First-principles data

Crystal & Space group & Theory & Result & experiment \\
\hline
Ag2VI3O11 & Pbca & B3LYP & energy of formation -0.65 eV/atom & - \\
C15 Pt2Tm & - & HSE06 & energy of formation -1.22 eV/atom & - \\
lacunar spinel GaV4Se8 & F-43m & HSE06+D3 & calculated least direct gap 0.72 eV & band gap 0.17 eV (cubic lacunar spinel, single crystal, 300 K, infrared reflectivity) \\
ytterbium(II) chloride (YbCl2) & Pbca & PET-OMat (a learned potential that was trained on PBE), at its own relaxed structure and not DFT's & energy of formation -1.72 eV/atom & formation enthalpy -800 kJ/mol (298 K) \\